Relaxed structures from a DFT study of Ta on Si's site in GeSi (F-43m)

They can include metastable forms and reference structures, such as a clean host or a free molecule. Learned potentials proposed many of the starting structures, and made any amorphous part.

A periodic cell (Ge27Si26Ta, atomic moments summing to 0.6 μB), relaxed in r2SCAN with forces of up to 0.11 eV/Å left:
54
Lattice="-8.3202 0 8.3202 0 8.3202 8.3202 -8.3202 8.3202 0" pbc="T T T"
Ge -2.762 0 2.761
Ge -5.531 2.783 2.767
Ge -5.544 8.27 2.76
Ge -0.107 2.897 2.865
Si -4.15 4.178 4.152
Si -6.928 6.929 4.155
Si -9.709 9.7 4.165
Ge -5.531 0.001 5.532
Ge -2.758 2.78 5.533
Ge -11.076 5.545 5.54
Ge -5.534 5.575 5.527
Ge -8.299 8.324 5.539
Ge -8.296 2.773 5.558
Si -6.917 4.208 6.907
Si -9.688 6.943 6.923
Si -4.146 6.947 6.93
Si -12.442 9.699 6.903
Si -6.921 9.722 6.922
Si -9.689 12.492 6.925
Ge -5.409 2.876 8.211
Ge -11.072 2.78 8.32
Ge -13.842 5.537 8.304
Ge -8.301 5.567 8.322
Ge -2.74 5.572 8.311
Ge -11.072 8.322 8.314
Ge -5.529 8.337 8.311
Ge -8.304 11.103 8.312
Ge -8.315 16.554 8.308
Si -9.738 4.229 9.7
Si -12.47 6.942 9.686
Si -6.918 6.962 9.701
Si -9.694 9.723 9.697
Si -4.142 9.722 9.704
Ta -15.267 9.862 9.678
Si -12.429 12.531 9.704
Si -6.917 12.491 9.699
Si -9.7 15.239 9.716
Ge -11.111 5.591 11.087
Ge -5.538 5.562 11.077
Ge -8.307 8.338 11.089
Ge -11.085 11.096 11.086
Ge -8.312 13.851 11.099
Si -9.691 6.951 12.471
Si -12.471 9.699 12.466
Si -6.914 9.722 12.478
Si -15.24 12.53 12.497
Si -9.693 12.469 12.485
Si -12.464 15.257 12.471
Ge -13.858 11.096 13.846
Ge -8.305 5.575 13.874
Ge -11.079 8.32 13.862
Si -12.461 12.474 15.238
Si -15.223 15.248 15.237
Si -9.688 9.701 15.259

A periodic cell (Ge64Si63Ta, atomic moments summing to 0.6 μB), relaxed in r2SCAN:
128
Lattice="-11.0936 0 11.0936 0 11.0936 11.0936 -11.0936 11.0936 0" pbc="T T T"
Ge -2.773 2.776 0.006
Ge -5.546 5.545 0.001
Ge -5.547 2.772 2.775
Ge -5.539 8.308 2.772
Ge -8.291 11.026 2.8
Ge -0.099 2.867 2.855
Si -4.166 4.168 4.159
Si -6.937 6.935 4.158
Si -9.708 9.681 4.177
Si -12.503 12.469 4.178
Ge -5.551 5.551 5.548
Ge -13.868 8.318 5.548
Ge -11.088 11.091 5.547
Ge -8.325 13.865 5.539
Ge -8.321 2.772 5.55
Ge -2.784 2.777 5.554
Ge -11.092 5.543 5.552
Ge -8.323 8.308 5.556
Ge -16.639 11.095 5.551
Si -6.937 4.166 6.934
Si -9.711 6.939 6.934
Si -4.161 6.939 6.934
Si -12.482 9.712 6.932
Si -6.938 9.711 6.929
Si -15.254 12.487 6.932
Si -9.707 12.483 6.931
Si -12.479 15.257 6.934
Ge -11.087 2.772 8.33
Ge -5.537 2.776 8.311
Ge -13.867 5.546 8.321
Ge -2.773 5.548 8.319
Ge -8.319 5.572 8.309
Ge -16.641 8.318 8.321
Ge -11.096 8.324 8.319
Ge -5.545 8.329 8.317
Ge -13.87 11.097 8.316
Ge -8.321 11.094 8.32
Ge -2.777 11.095 8.321
Ge -11.094 13.866 8.319
Ge -8.322 16.639 8.316
Ge -11.093 19.398 8.311
Si -9.704 4.197 9.688
Si -12.481 6.937 9.706
Si -6.93 6.946 9.706
Si -15.252 9.71 9.704
Si -9.709 9.711 9.705
Si -4.159 9.709 9.713
Si -18.004 12.468 9.686
Si -12.483 12.483 9.704
Si -6.934 12.484 9.705
Si -15.25 15.257 9.708
Si -9.707 15.254 9.706
Si -12.479 18.024 9.709
Ge -8.22 2.859 11.012
Ge -11.094 5.56 11.099
Ge -5.526 5.572 11.091
Ge -13.868 8.322 11.092
Ge -8.319 8.327 11.092
Ge -16.636 11.088 11.099
Ge -11.095 11.096 11.093
Ge -5.55 11.094 11.094
Ge -13.868 13.864 11.094
Ge -8.321 13.867 11.094
Ge -11.092 16.637 11.096
Ge -13.88 19.395 11.095
Ge -8.316 19.404 11.092
Ge -11.134 22.104 11.06
Si -12.52 4.209 12.484
Si -15.26 6.943 12.476
Si -9.707 6.947 12.482
Si -18.007 9.68 12.482
Si -12.482 9.711 12.479
Si -6.933 9.71 12.484
Si -15.255 12.482 12.482
Si -9.707 12.482 12.481
Si -4.163 12.482 12.48
Ta -20.812 12.554 12.473
Si -17.992 15.296 12.48
Si -12.482 15.254 12.481
Si -6.933 15.254 12.481
Si -15.253 18.031 12.484
Si -9.708 18.027 12.482
Si -12.507 20.767 12.482
Ge -13.893 5.58 13.87
Ge -8.32 5.558 13.864
Ge -11.095 8.328 13.869
Ge -13.867 11.094 13.867
Ge -8.319 11.096 13.87
Ge -2.779 11.089 13.862
Ge -16.641 13.867 13.866
Ge -11.093 13.867 13.868
Ge -13.869 16.638 13.868
Ge -8.322 16.637 13.867
Ge -16.638 19.414 13.869
Ge -11.099 19.403 13.872
Si -15.258 9.71 15.25
Si -12.485 6.947 15.256
Si -9.705 9.711 15.257
Si -18.024 12.477 15.254
Si -12.481 12.483 15.255
Si -6.932 12.483 15.258
Si -20.801 15.29 15.274
Si -15.255 15.253 15.255
Si -9.707 15.254 15.256
Si -18.026 18.03 15.255
Si -12.482 18.02 15.259
Si -15.255 20.803 15.257
Ge -13.87 8.33 16.644
Ge -16.638 11.096 16.643
Ge -11.094 11.094 16.641
Ge -13.865 13.869 16.644
Ge -16.642 16.638 16.64
Ge -19.412 19.414 16.643
Ge -11.097 5.567 16.652
Si -12.477 9.711 18.032
Si -15.254 12.486 18.029
Si -9.709 12.481 18.03
Si -18.031 15.252 18.023
Si -12.477 15.252 18.035
Si -20.8 18.03 18.025
Si -15.255 18.027 18.027
Si -18.027 20.802 18.028
Ge -8.326 11.089 19.413
Ge -16.641 13.87 19.413
Si -12.486 12.48 20.801
Si -15.252 15.254 20.802
Si -18.027 18.021 20.798
Si -20.8 20.771 20.781

A periodic cell (Ge27Si26Ta, charge -1, atomic moments summing to 1.2 μB), relaxed in r2SCAN:
54
Lattice="-8.3202 0 8.3202 0 8.3202 8.3202 -8.3202 8.3202 0" pbc="T T T"
Ge -0.066 2.856 2.836
Ge -8.321 5.549 2.778
Ge -11.086 8.317 2.773
Ge -5.501 8.267 2.817
Si -4.156 4.163 4.16
Si -6.916 6.928 4.166
Si -9.711 9.716 4.165
Ge -5.553 5.551 5.535
Ge -8.316 8.315 5.537
Ge -2.77 8.303 5.546
Ge -11.091 11.076 5.546
Ge -8.321 2.764 5.56
Ge -13.866 8.317 5.553
Si -6.923 4.184 6.914
Si -9.703 6.941 6.934
Si -4.157 6.927 6.935
Si -12.471 9.716 6.925
Si -6.931 9.711 6.926
Si -9.705 12.483 6.932
Ge -11.079 2.764 8.313
Ge -5.475 2.855 8.254
Ge -8.319 5.543 8.317
Ge -13.861 5.55 8.315
Ge -11.099 8.316 8.32
Ge -5.543 8.32 8.318
Ge -0.041 8.264 8.276
Ge -8.317 11.092 8.321
Ge -11.079 13.871 8.333
Si -9.725 4.187 9.71
Si -12.472 6.931 9.717
Si -6.931 6.934 9.705
Si -9.71 9.71 9.706
Si -4.152 9.712 9.706
Ta -15.254 9.764 9.703
Si -12.458 12.503 9.705
Si -6.931 12.491 9.706
Si -9.712 15.251 9.699
Ge -11.104 5.554 11.081
Ge -8.318 8.319 11.093
Ge -11.101 11.083 11.101
Ge -5.546 11.092 11.092
Ge -13.865 13.863 11.094
Si -9.702 6.927 12.479
Si -12.463 9.674 12.494
Si -6.931 9.71 12.486
Si -15.255 12.502 12.497
Si -9.702 12.474 12.48
Si -12.48 15.26 12.479
Ge -13.858 11.084 13.853
Ge -16.625 13.87 13.876
Ge -11.091 13.863 13.866
Si -9.718 9.675 15.239
Si -15.262 15.25 15.244
Si -12.479 12.475 15.253

A periodic cell (Ge27Si26Ta, charge -1), relaxed in r2SCAN:
54
Lattice="-8.3202 0 8.3202 0 8.3202 8.3202 -8.3202 8.3202 0" pbc="T T T"
Ge -5.545 2.777 2.771
Ge -0.064 2.85 2.831
Ge -8.321 5.55 2.781
Ge -5.518 8.281 2.801
Si -4.152 4.161 4.164
Si -6.919 6.935 4.164
Si -9.707 9.703 4.16
Ge -5.558 5.549 5.534
Ge -8.314 8.312 5.543
Ge -2.77 8.298 5.546
Ge -11.089 11.063 5.545
Ge -8.321 2.762 5.56
Si -6.929 4.182 6.92
Si -9.702 6.936 6.933
Si -4.157 6.921 6.935
Si -12.473 9.702 6.927
Si -6.931 9.713 6.927
Si -9.708 12.482 6.928
Ge -11.08 2.765 8.314
Ge -5.478 2.845 8.258
Ge -8.314 5.549 8.322
Ge -13.859 5.551 8.315
Ge -11.092 8.313 8.322
Ge -5.54 8.321 8.315
Ge -0.027 8.275 8.292
Ge -8.316 11.096 8.32
Ge -11.077 13.869 8.338
Si -9.722 4.188 9.704
Si -12.476 6.939 9.714
Si -6.93 6.945 9.706
Si -9.709 9.714 9.706
Si -4.154 9.715 9.706
Ta -15.256 9.774 9.702
Si -12.465 12.502 9.711
Si -6.931 12.495 9.706
Si -9.708 15.255 9.704
Ge -5.547 5.549 11.09
Ge -11.108 5.555 11.078
Ge -8.322 8.321 11.096
Ge -11.102 11.083 11.1
Ge -11.092 16.635 11.09
Si -9.701 6.923 12.479
Si -12.466 9.672 12.489
Si -6.931 9.714 12.483
Si -15.249 12.5 12.49
Si -9.701 12.473 12.481
Si -12.479 15.258 12.479
Ge -13.859 11.082 13.852
Ge -16.62 13.868 13.878
Ge -11.092 13.859 13.866
Ge -13.868 16.634 13.867
Si -9.715 9.674 15.244
Si -15.258 15.255 15.248
Si -12.48 12.474 15.253

A periodic cell (Ge27Si26Ta, charge -2, atomic moments summing to 0.9 μB), relaxed in r2SCAN with forces of up to 0.12 eV/Å left:
54
Lattice="-8.3202 0 8.3202 0 8.3202 8.3202 -8.3202 8.3202 0" pbc="T T T"
Ge -8.307 5.529 2.784
Ge -2.765 5.508 2.77
Ge -11.059 8.306 2.773
Ge -5.465 8.203 2.853
Si -9.675 9.726 4.145
Si -4.143 4.138 4.17
Si -6.9 6.892 4.192
Ge -11.076 5.53 5.549
Ge -8.302 8.301 5.529
Ge -2.761 8.287 5.549
Ge -8.296 13.823 5.547
Ge -8.308 2.747 5.57
Ge -5.54 5.501 5.555
Ge -13.856 8.302 5.571
Ge -11.082 11.034 5.552
Si -6.919 4.165 6.943
Si -4.146 6.906 6.937
Si -9.701 6.95 6.93
Si -6.918 9.7 6.922
Si -9.698 12.458 6.93
Si -12.488 9.725 6.958
Ge -0.05 8.205 8.25
Ge -11.063 2.748 8.321
Ge -5.528 2.83 8.331
Ge -8.317 5.546 8.315
Ge -11.101 8.302 8.327
Ge -5.53 8.305 8.317
Ge -8.303 11.073 8.322
Ge -11.076 13.829 8.332
Ge -5.527 13.847 8.318
Si -9.696 4.171 9.711
Si -12.447 6.898 9.726
Si -6.921 6.931 9.71
Ta -15.241 9.64 9.712
Si -9.704 9.702 9.709
Si -4.136 9.698 9.708
Si -12.464 12.493 9.716
Si -6.918 12.476 9.712
Si -9.712 15.219 9.699
Ge -8.311 2.831 11.096
Ge -8.315 8.304 11.101
Ge -11.095 11.07 11.103
Ge -5.534 11.069 11.097
Ge -13.841 13.874 11.108
Si -9.695 6.905 12.485
Si -12.453 9.659 12.495
Si -6.922 9.696 12.496
Si -15.236 12.489 12.477
Si -9.691 12.46 12.487
Si -12.455 15.273 12.493
Ge -13.848 11.072 13.85
Si -9.708 9.658 15.244
Si -15.253 15.213 15.232
Si -12.461 12.461 15.254

A periodic cell (Ge27Si26Ta, charge -3), relaxed in r2SCAN with forces of up to 0.22 eV/Å left:
54
Lattice="-8.3202 0 8.3202 0 8.3202 8.3202 -8.3202 8.3202 0" pbc="T T T"
Ge -2.78 5.524 2.769
Ge -11.055 8.313 2.758
Ge -5.44 8.223 2.911
Si -9.698 9.748 4.141
Si -4.157 4.156 4.176
Si -6.929 6.896 4.192
Ge -8.328 2.786 5.546
Ge -8.331 8.31 5.521
Ge -5.543 11.081 5.537
Ge -5.559 5.518 5.559
Ge -2.744 8.316 5.6
Ge -11.133 11.015 5.566
Ge -8.323 13.834 5.569
Si -6.932 4.178 6.943
Si -4.151 6.904 6.942
Si -9.738 6.969 6.924
Si -6.938 9.7 6.919
Si -9.746 12.461 6.926
Si -12.567 9.737 6.976
Ge -11.055 2.765 8.334
Ge -13.862 5.546 8.321
Ge -8.344 5.568 8.303
Ge -11.147 8.319 8.318
Ge -5.541 8.309 8.319
Ge -8.334 11.083 8.314
Ge -8.325 16.569 8.272
Ge -5.714 2.728 8.369
Ge -11.125 13.804 8.363
Si -9.693 4.191 9.723
Si -12.473 6.922 9.741
Si -6.947 6.942 9.705
Si -9.742 9.711 9.699
Si -4.146 9.712 9.706
Si -12.571 12.442 9.675
Si -6.941 12.487 9.699
Si -9.725 15.233 9.65
Ta -15.29 9.591 9.84
Ge -8.329 2.861 11.127
Ge -5.551 5.553 11.098
Ge -8.346 8.323 11.098
Ge -11.136 11.092 11.083
Ge -5.547 11.092 11.092
Ge -8.335 13.874 11.085
Si -9.714 6.923 12.5
Si -12.436 9.674 12.527
Si -6.943 9.715 12.485
Si -15.254 12.513 12.494
Si -9.722 12.485 12.454
Si -12.474 15.274 12.458
Ge -11.102 13.865 13.855
Ge -13.866 16.622 13.856
Si -15.261 15.232 15.224
Si -9.667 9.691 15.267
Si -12.469 12.473 15.262

A periodic cell (Ge64Si63Ta, charge -1, atomic moments summing to 1.2 μB), relaxed in r2SCAN:
128
Lattice="-11.0936 0 11.0936 0 11.0936 11.0936 -11.0936 11.0936 0" pbc="T T T"
Ge -8.322 8.326 0.005
Ge -5.545 2.776 2.774
Ge -0.06 2.834 2.835
Ge -8.317 5.552 2.776
Ge -11.089 8.325 2.771
Ge -8.261 11.034 2.834
Ge -13.859 11.096 2.771
Si -4.154 4.161 4.16
Si -6.928 6.937 4.165
Si -9.696 9.689 4.179
Si -12.499 12.493 4.18
Ge -8.319 2.776 5.549
Ge -5.545 5.544 5.548
Ge -13.865 8.321 5.544
Ge -2.771 8.318 5.545
Ge -11.092 11.098 5.542
Ge -8.322 13.867 5.542
Ge -8.327 8.307 5.561
Ge -13.881 13.86 5.563
Si -6.932 4.162 6.938
Si -9.71 6.933 6.933
Si -4.16 6.934 6.933
Si -12.476 9.711 6.929
Si -6.927 9.703 6.928
Si -15.253 12.474 6.933
Si -9.707 12.482 6.933
Si -12.482 15.258 6.928
Ge -8.323 0.004 8.328
Ge -11.091 2.773 8.326
Ge -13.866 5.546 8.321
Ge -2.775 5.545 8.32
Ge -8.33 5.559 8.308
Ge -16.642 8.32 8.323
Ge -11.096 8.322 8.32
Ge -5.548 8.318 8.323
Ge -13.865 11.091 8.322
Ge -8.316 11.09 8.314
Ge -16.625 13.859 8.305
Ge -11.097 13.871 8.317
Ge -5.547 13.868 8.321
Ge -8.317 16.639 8.322
Si -9.696 4.177 9.691
Si -12.476 6.931 9.71
Si -6.933 6.927 9.706
Si -15.258 9.712 9.712
Si -9.703 9.707 9.705
Si -4.155 9.704 9.703
Si -18.007 12.493 9.688
Si -12.479 12.482 9.707
Si -6.932 12.476 9.706
Si -15.26 15.257 9.705
Si -9.708 15.253 9.707
Si -12.484 18.033 9.702
Ge -8.258 2.835 11.034
Ge -0.061 11.033 11.033
Ge -13.861 2.773 11.096
Ge -11.093 5.543 11.095
Ge -13.867 8.322 11.091
Ge -8.319 8.318 11.092
Ge -16.646 11.098 11.097
Ge -11.094 11.091 11.093
Ge -5.542 11.092 11.092
Ge -13.87 13.871 11.09
Ge -8.318 13.867 11.093
Ge -11.099 16.643 11.088
Ge -16.63 16.653 11.103
Ge -13.88 19.401 11.102
Si -12.496 4.177 12.492
Si -15.254 6.933 12.476
Si -9.706 6.931 12.48
Si -18.008 9.69 12.492
Si -12.482 9.707 12.483
Si -6.932 9.707 12.478
Ta -20.801 12.478 12.481
Si -15.253 12.482 12.48
Si -9.707 12.481 12.48
Si -4.158 12.481 12.481
Si -18.01 15.27 12.47
Si -12.479 15.253 12.479
Si -6.933 15.256 12.481
Si -15.253 18.026 12.484
Si -9.708 18.025 12.478
Si -12.496 20.781 12.47
Ge -13.88 5.56 13.857
Ge -16.627 8.306 13.859
Ge -11.095 8.317 13.868
Ge -5.546 8.322 13.87
Ge -13.873 11.09 13.871
Ge -8.32 11.094 13.868
Ge -16.644 13.867 13.865
Ge -11.094 13.868 13.87
Ge -19.414 16.636 13.866
Ge -13.866 16.639 13.87
Si -12.475 18.031 15.248
Si -15.248 20.805 15.248
Si -12.481 6.927 15.254
Si -15.26 9.703 15.259
Si -9.709 9.707 15.255
Si -18.012 12.473 15.267
Si -12.481 12.476 15.254
Si -6.933 12.482 15.254
Si -15.256 15.249 15.251
Si -20.81 15.27 15.269
Si -9.705 15.256 15.254
Si -18.03 18.025 15.25
Ge -8.318 8.322 16.641
Ge -16.632 11.106 16.649
Ge -11.096 11.092 16.645
Ge -13.866 13.868 16.64
Ge -16.642 16.64 16.64
Ge -11.098 16.64 16.641
Ge -16.642 22.182 16.639
Ge -22.177 16.652 16.651
Si -12.484 9.704 18.031
Si -15.254 12.482 18.026
Si -9.706 12.481 18.029
Si -18.03 15.249 18.024
Si -12.477 15.249 18.031
Si -20.797 18.026 18.027
Si -15.253 18.028 18.026
Si -18.032 20.804 18.034
Ge -13.879 11.104 19.402
Ge -22.178 19.402 19.401
Si -12.496 12.471 20.784
Si -15.249 15.248 20.803
Si -18.033 18.031 20.806
Si -20.811 20.782 20.784
Ge -16.64 16.64 22.182

A periodic cell (Ge64Si63Ta, atomic moments summing to 0.6 μB), relaxed in r2SCAN:
128
Lattice="-11.0936 0 11.0936 0 11.0936 11.0936 -11.0936 11.0936 0" pbc="T T T"
Ge -2.779 2.78 0.005
Ge -5.549 5.547 0
Ge -8.318 8.318 0.002
Ge -5.548 2.775 2.774
Ge -0.078 2.855 2.839
Ge -2.795 5.569 2.78
Ge -5.531 8.308 2.775
Ge -8.249 11.029 2.835
Si -4.166 4.163 4.162
Si -6.937 6.935 4.157
Si -9.714 9.689 4.174
Si -12.508 12.484 4.179
Ge -5.548 0.001 5.547
Ge -8.321 2.775 5.548
Ge -11.096 5.547 5.548
Ge -5.55 5.553 5.548
Ge -13.867 8.323 5.548
Ge -11.095 11.101 5.545
Ge -8.323 13.868 5.545
Ge -2.789 2.778 5.559
Ge -0.003 5.561 5.557
Ge -8.322 8.313 5.556
Si -6.933 4.162 6.933
Si -9.711 6.935 6.934
Si -4.16 6.937 6.933
Si -12.479 9.711 6.932
Si -6.934 9.71 6.933
Si -15.256 12.48 6.934
Si -9.707 12.482 6.933
Si -12.482 15.255 6.935
Ge -8.32 0.004 8.322
Ge -11.092 2.774 8.322
Ge -5.534 2.778 8.31
Ge -13.868 5.548 8.32
Ge -8.319 5.56 8.312
Ge -2.773 5.552 8.32
Ge -16.642 8.322 8.32
Ge -11.095 8.325 8.32
Ge -5.549 8.324 8.319
Ge -0.002 8.314 8.313
Ge -13.868 11.096 8.319
Ge -8.321 11.096 8.321
Ge -2.787 11.097 8.312
Ge -11.094 13.868 8.32
Ge -8.321 16.642 8.32
Si -9.711 4.183 9.692
Si -12.482 6.937 9.705
Si -6.933 6.939 9.707
Si -15.254 9.708 9.705
Si -9.708 9.71 9.707
Si -4.164 9.709 9.707
Si -18.002 12.482 9.689
Si -12.482 12.482 9.706
Si -6.935 12.483 9.706
Si -15.25 15.256 9.706
Si -9.707 15.254 9.706
Si -12.478 18.026 9.71
Ge -8.248 2.845 11.033
Ge -0.071 11.027 11.03
Ge -11.098 5.555 11.097
Ge -5.53 5.566 11.089
Ge -13.868 8.324 11.093
Ge -8.321 8.325 11.094
Ge -2.792 8.307 11.09
Ge -16.637 11.093 11.095
Ge -11.095 11.098 11.094
Ge -5.55 11.096 11.093
Ge -13.868 13.868 11.094
Ge -8.322 13.869 11.095
Ge -11.092 16.64 11.096
Si -12.514 4.197 12.483
Si -15.256 6.936 12.475
Si -9.707 6.938 12.481
Si -18 9.681 12.481
Si -12.481 9.709 12.479
Si -6.933 9.709 12.482
Ta -20.807 12.487 12.486
Si -15.254 12.481 12.481
Si -9.707 12.482 12.482
Si -4.162 12.48 12.48
Si -17.997 15.285 12.477
Si -12.481 15.254 12.48
Si -6.934 15.254 12.481
Si -15.254 18.028 12.485
Si -9.707 18.028 12.481
Si -12.51 20.774 12.478
Ge -8.318 5.554 13.864
Ge -11.094 8.326 13.868
Ge -5.547 8.323 13.869
Ge -13.866 11.096 13.867
Ge -8.32 11.097 13.868
Ge -2.777 11.093 13.866
Ge -16.636 13.874 13.865
Ge -11.094 13.869 13.868
Ge -13.867 16.642 13.868
Ge -8.322 16.64 13.866
Ge -11.099 19.411 13.865
Si -12.481 6.94 15.254
Si -15.252 9.709 15.253
Si -9.705 9.709 15.255
Si -18.002 12.487 15.272
Si -12.482 12.483 15.254
Si -6.933 12.482 15.255
Si -20.798 15.28 15.271
Si -15.252 15.256 15.255
Si -9.708 15.254 15.255
Si -18.026 18.028 15.255
Si -12.481 18.027 15.255
Si -15.254 20.801 15.255
Ge -13.867 8.325 16.642
Ge -8.319 8.322 16.642
Ge -11.095 11.096 16.639
Ge -13.867 13.871 16.642
Ge -16.642 16.64 16.642
Ge -16.628 11.096 16.651
Si -12.481 9.711 18.029
Si -15.254 12.487 18.027
Si -9.708 12.48 18.027
Si -18.031 15.253 18.026
Si -12.479 15.253 18.03
Si -20.799 18.03 18.028
Si -15.254 18.028 18.027
Si -18.028 20.803 18.029
Ge -16.641 13.871 19.414
Si -12.505 12.488 20.784
Si -15.255 15.255 20.801
Si -18.027 18.026 20.8
Si -20.796 20.782 20.785

A periodic cell (Ge27Si26Ta, atomic moments summing to 0.6 μB), relaxed in r2SCAN:
54
Lattice="-8.3202 0 8.3202 0 8.3202 8.3202 -8.3202 8.3202 0" pbc="T T T"
Ge -2.72 2.713 0.011
Ge -2.847 5.573 2.736
Si -6.961 6.966 4.044
Si -4.192 4.161 4.126
Si -9.706 9.702 4.132
Ge -2.811 2.761 5.509
Ge -5.583 5.573 5.471
Ge -8.337 8.282 5.505
Ge -8.306 2.713 5.596
Ge -0.086 5.613 5.586
Ge -5.542 11.058 5.582
Si -6.907 4.163 6.92
Si -9.701 6.917 6.933
Si -4.193 6.943 6.875
Si -12.508 9.7 6.933
Si -6.962 9.665 6.91
Si -9.731 12.431 6.914
Ge -2.74 5.61 8.24
Ge -8.326 5.507 8.312
Ge -11.129 8.281 8.298
Ge -5.552 8.303 8.311
Ge -13.964 10.998 8.348
Ge -8.332 11.058 8.306
Ge -5.544 13.8 8.28
Ge -16.391 8.361 8.563
Si -9.717 4.164 9.732
Si -6.947 6.907 9.69
Si -12.59 6.968 9.675
Si -9.724 9.662 9.674
Si -4.152 9.679 9.704
Si -12.378 12.499 9.663
Si -6.947 12.452 9.692
Si -9.666 15.243 9.687
Ge -14.318 8.393 10.636
Ta -14.013 11.008 10.95
Ge -16.609 11.008 11.004
Ge -8.325 8.299 11.087
Ge -11.054 11.048 11.097
Ge -5.562 11.054 11.076
Ge -8.359 13.801 11.093
Ge -13.849 13.892 11.115
Ge -11.082 16.597 11.076
Si -9.765 6.944 12.447
Si -12.563 9.515 12.388
Si -6.933 9.677 12.487
Si -9.695 12.415 12.518
Si -12.444 15.232 12.511
Si -15.3 12.51 12.585
Ge -11.053 8.358 13.91
Ge -11.073 13.815 13.882
Ge -13.88 16.593 13.875
Si -12.437 12.418 15.264
Si -15.271 15.24 15.292
Si -9.577 9.601 15.381

A periodic cell (Ge27Si26Ta, atomic moments summing to 0.6 μB), relaxed in r2SCAN with forces of up to 0.19 eV/Å left:
54
Lattice="-8.3202 0 8.3202 0 8.3202 8.3202 -8.3202 8.3202 0" pbc="T T T"
Ge -8.336 11.137 3.011
Si -6.888 6.987 4.046
Si -4.154 4.158 4.121
Si -9.725 9.641 4.205
Ge -2.76 2.776 5.512
Ge -5.547 5.551 5.485
Ge -8.274 8.257 5.533
Si -6.898 4.095 6.928
Si -9.665 6.881 6.926
Si -4.147 6.916 6.876
Si -12.39 9.642 6.867
Si -6.907 9.678 6.911
Si -9.675 12.464 6.915
Ge -8.275 5.485 8.318
Ge -2.738 5.558 8.276
Ge -11.058 8.258 8.314
Ge -5.519 8.279 8.292
Ge -2.721 11.013 8.301
Ge -13.585 11.13 8.267
Ge -8.291 11.062 8.3
Ge -8.302 16.453 8.291
Ta -7.414 1.985 9.185
Si -9.674 4.105 9.697
Si -6.902 6.904 9.69
Si -12.548 6.988 9.697
Si -9.682 9.68 9.683
Si -4.135 9.665 9.688
Si -12.364 12.521 9.726
Si -6.904 12.452 9.688
Si -9.688 15.178 9.718
Ge -14.136 8.546 10.77
Ge -11.116 5.558 11.049
Ge -8.3 8.28 11.069
Ge -11.068 11.035 11.097
Ge -5.519 11.052 11.07
Ge -13.831 13.847 11.082
Ge -8.282 13.816 11.103
Ge -11.066 16.597 11.073
Si -12.572 9.635 12.341
Si -9.719 6.921 12.445
Si -6.902 9.665 12.453
Si -9.665 12.416 12.478
Si -12.43 15.211 12.481
Si -15.189 12.521 12.551
Ge -11.135 8.317 13.781
Ge -13.816 11.036 13.844
Ge -13.837 16.598 13.843
Ge -8.317 5.562 13.851
Ge -8.289 11.01 13.87
Ge -11.047 13.803 13.863
Si -12.435 12.418 15.245
Si -15.197 15.181 15.222
Si -9.657 9.607 15.256
Ge -13.812 13.816 16.625

A periodic cell (Ge27Si26Ta, net moment 1 μB), relaxed in HSE06:
54
Lattice="-8.3202 0 8.3202 0 8.3202 8.3202 -8.3202 8.3202 0" pbc="T T T"
Ge -5.532 2.782 2.768
Ge -8.307 5.539 2.776
Ge -5.548 8.276 2.753
Ge -0.114 2.889 2.876
Si -4.148 4.18 4.152
Si -6.919 6.936 4.152
Si -9.714 9.688 4.17
Ge -2.756 2.779 5.534
Ge -11.078 5.543 5.54
Ge -5.537 5.573 5.53
Ge -8.296 8.32 5.541
Ge -8.301 2.772 5.559
Si -6.92 4.207 6.909
Si -9.694 6.947 6.921
Si -4.144 6.95 6.929
Si -12.438 9.688 6.897
Si -6.918 9.724 6.921
Si -9.689 12.498 6.926
Ge -5.402 2.875 8.199
Ge -11.069 2.776 8.314
Ge -13.846 5.54 8.309
Ge -8.304 5.57 8.318
Ge -11.073 8.32 8.321
Ge -5.529 8.336 8.31
Ge -8.305 11.101 8.31
Ge -11.068 13.888 8.32
Ge -8.304 16.563 8.312
Si -9.729 4.22 9.695
Si -12.472 6.943 9.694
Si -6.918 6.963 9.7
Si -9.693 9.725 9.699
Si -4.144 9.725 9.699
Ta -15.261 9.885 9.684
Si -12.439 12.524 9.711
Si -6.919 12.49 9.699
Si -9.696 15.247 9.71
Ge -11.101 5.584 11.083
Ge -5.533 5.57 11.082
Ge -8.308 8.335 11.09
Ge -2.766 8.318 11.076
Ge -11.086 11.091 11.091
Si -9.694 6.953 12.474
Si -12.479 9.692 12.459
Si -6.919 9.725 12.477
Si -15.231 12.522 12.488
Si -9.69 12.475 12.48
Si -12.463 15.266 12.478
Ge -13.852 11.093 13.845
Ge -8.3 5.566 13.862
Ge -11.081 8.331 13.861
Ge -5.543 8.32 13.856
Si -12.464 12.478 15.242
Si -15.232 15.244 15.239
Si -9.681 9.693 15.262

A periodic cell (Ge27Si26Ta, charge -1, net moment 2 μB), relaxed in HSE06:
54
Lattice="-8.3202 0 8.3202 0 8.3202 8.3202 -8.3202 8.3202 0" pbc="T T T"
Ge -0.066 2.856 2.836
Ge -8.321 5.549 2.778
Ge -11.086 8.317 2.773
Ge -5.501 8.267 2.817
Si -4.156 4.163 4.16
Si -6.916 6.928 4.166
Si -9.711 9.716 4.165
Ge -5.553 5.551 5.535
Ge -8.316 8.315 5.537
Ge -2.77 8.303 5.546
Ge -11.091 11.076 5.546
Ge -8.321 2.764 5.56
Ge -13.866 8.317 5.553
Si -6.923 4.184 6.914
Si -9.703 6.941 6.934
Si -4.157 6.927 6.935
Si -12.471 9.716 6.925
Si -6.931 9.711 6.926
Si -9.705 12.483 6.932
Ge -11.079 2.764 8.313
Ge -5.475 2.855 8.254
Ge -8.319 5.543 8.317
Ge -13.861 5.55 8.315
Ge -11.099 8.316 8.32
Ge -5.543 8.32 8.318
Ge -0.041 8.264 8.276
Ge -8.317 11.092 8.321
Ge -11.079 13.871 8.333
Si -9.725 4.187 9.71
Si -12.472 6.931 9.717
Si -6.931 6.934 9.705
Si -9.71 9.71 9.706
Si -4.152 9.712 9.706
Ta -15.254 9.764 9.703
Si -12.458 12.503 9.705
Si -6.931 12.491 9.706
Si -9.712 15.251 9.699
Ge -11.104 5.554 11.081
Ge -8.318 8.319 11.093
Ge -11.101 11.083 11.101
Ge -5.546 11.092 11.092
Ge -13.865 13.863 11.094
Si -9.702 6.927 12.479
Si -12.463 9.674 12.494
Si -6.931 9.71 12.486
Si -15.255 12.502 12.497
Si -9.702 12.474 12.48
Si -12.48 15.26 12.479
Ge -13.858 11.084 13.853
Ge -16.625 13.87 13.876
Ge -11.091 13.863 13.866
Si -9.718 9.675 15.239
Si -15.262 15.25 15.244
Si -12.479 12.475 15.253
